| crystal | space group | system | observed | functional | remark | result |
|---|---|---|---|---|---|---|
| Li2 Nb1 O6 V1 | #225 | - | - | revTPSS | doubtful | CBM effective mass 0.37 m_e |
| ordered Sc0.5Al0.5N | #156 | - | - | DFT-PBEsol | - | mh* (harmonic average over directions) 3.617 m_e |
| ordered Na0.8Li0.2F | #139 | +1% biaxial strain in the (001) plane | - | PET-MAD-S 1.6 (machine-learned potential) | - | volume per atom 11.7 A^3/atom |
| Al3 Co1 Cu1 | #156 | +2% biaxial strain in the (11-20) plane | - | DFT-PBEsol | - | relative change in the (11-20) interplanar spacing -1.203 % |
| Li1 Mn1 O4 P1 | #113 | - | Li1 Mn1 O4 P1 (olivine, Pnma): ordered moment 4.29 μB (for Mn) | PBE+U | not the ground state | largest local magnetic moment (spin contribution) 4.061 μB |
| Nb3 Rh1 | #223 | - | - | DFT-PBEsol | - | formation enthalpy -0.28 eV per atom |
| CdI2-type FeBr2 | P-3m1 | - | saturation moment per atom 1.416 μB (in a saturating field, 4.2 K, magnetization above the metamagnetic transition at 3.15 T) | PW91 | - | total magnetic moment per atom 1.33 μB/atom |
| L12 TiPd3 | Pm-3m | - | volume 13.94 Å³/atom (diffraction) | WC | - | volume per atom 14.5 A^3/atom |
| ordered Ge0.5Si0.5O2 | #4 | +1.6% uniaxial strain along [001], other dimensions held | - | DFT-PBEsol | doubtful | mh* (harmonic average over directions) 2.774 m_e |
| ZnSbAsO | P4/nmm | at 12 GPa | - | DFT-r2SCAN | - | volumetric strain -10.75 % |
| Ca1 Ce1 Fe2 O6 | #155 | at 8 GPa | - | DFT-PBEsol | - | largest local magnetic moment (spin contribution) 2.238 μB |
| TiMn2 | P63/mmc | +1% biaxial strain in the (0001) plane | - | revPBE | - | electronic DOS in a window of about ±0.4 eV centered on the Fermi energy 1.349 states/eV per atom |